DFT results

K3Nb2AsSe11 (Cc) by PBE0 → heat of formation -0.83 eV per atom
LaIn3 (Pm-3m) by LAK → heat of formation -0.56 eV per atom [lab value: formation enthalpy -209 kJ/mol (AuCu3 type, 298 K, calorimetry)]
tetragonal Ag2Y (I4/mmm) by DFT-PBEsol → heat of formation -0.35 eV per atom [lab value: formation enthalpy -79.8 kJ/mol (high-temperature direct synthesis calorimetry)]
B32 AlLi by BEEF-vdW, with its ensemble's spread → heat of formation -0.17 eV per atom [lab value: formation enthalpy -48.6 kJ/mol (experimental value quoted from Barin's thermochemical tables)]
orthorhombic La2S5Zr (Pnma) by B3LYP → heat of formation -2.26 eV per atom
M'-O4TaY (P2/c) by DFT-r2SCAN → heat of formation -3.56 eV per atom [lab value: formation enthalpy -2067 kJ/mol, or -3.571 eV/atom (M' monoclinic, powder, 298 K, oxide melt solution calorimetry with literature oxide enthalpies)]
monoclinic Ba2ClCsS4Sn (P2_1/c) by r2SCAN0 → heat of formation -1.90 eV per atom
tetragonal Al14Ca12O33 (I-4) by vdW-DF2 → heat of formation -3.46 eV per atom [lab value: Al14Ca12O33 (I-43d): formation enthalpy -19374 kJ/mol (298 K)]
rock salt CTh (Fm-3m) by PET-OMATPES (a learned potential that was trained on r2SCAN), at its own relaxed structure and not DFT's → heat of formation -0.43 eV per atom [lab value: formation enthalpy -29.6 kcal/mol (single crystal, 298 K)]
Zn3In2S6 (P3m1) by DFT-r2SCAN → heat of formation -0.81 eV per atom
hexagonal Ge3Mo5 (P6_3/mcm) by r2SCAN0 → heat of formation -0.01 eV per atom
tetragonal Au2Tm (I4/mmm) by vdW-DF2 → heat of formation -0.95 eV per atom
orthorhombic BCo (Pnma) by HSE06+D3 → heat of formation -0.11 eV per atom
SrAl2O4 (P21) by DFT-r2SCAN → heat of formation -3.32 eV per atom [lab value: formation enthalpy -2325 kJ/mol (298 K, Barin's thermochemical tables)]
monoclinic Al4W (Cm) by DFT-PBEsol → heat of formation -0.14 eV per atom
chalcopyrite CdSnAs2 (I-42d) by r2SCAN+rVV10, corrected for spin-orbit coupling → heat of formation -0.18 eV per atom [lab value: formation enthalpy -60.7 kJ/mol, or -0.157 eV/atom]